- SrVO3 (space group R-3m, #166): PBEsol mean atomic volume 11.1 Å³/atom; vs experimental value: SrVO3 (Pm-3m): volume 11.35 Å³/atom (diffraction)
- Cs2K2Na4TeSe3 (space group Pm): B1WC calculated bandgap energy 2.70 eV
- Pb2Sn6Se5S3 (space group Cm, #8): rev-vdW-DF2 alloy formation enthalpy from the Pm parent compounds PbSn3S4 and PbSn3Se4 9.011 meV per atom
- Ta2MoWN2 (space group P4mm, #99): WC (remark: doubtful: it includes the strain energy of another functional's geometry) alloy formation enthalpy from the P4/nmm parent compounds TaMoN and TaWN -2.257 meV per atom
- PtIn5 (space group Fmmm), Zn substituting for In (site 2 of 3), 1 in 20: OFR2 near-Fermi-level density of states (DOS, window half-width ≈ 0.4 eV) 0.271 states/eV per atom
- Mn2FeGa (space group Fm-3m, #225), (110) slab, 8.2 Å film: HSE12 calculated bandgap energy 0.00 eV
- LaRh2PtB (space group P2/m), Hf substituting for La, 1 in 6: PET-OMat-S (machine-learned potential) substitution energy -0.11 eV
- UOs2 (space group P6_3/mmc, #194), (10-10) slab, 4.7 Å film: PBEsol electron work function 3.82 eV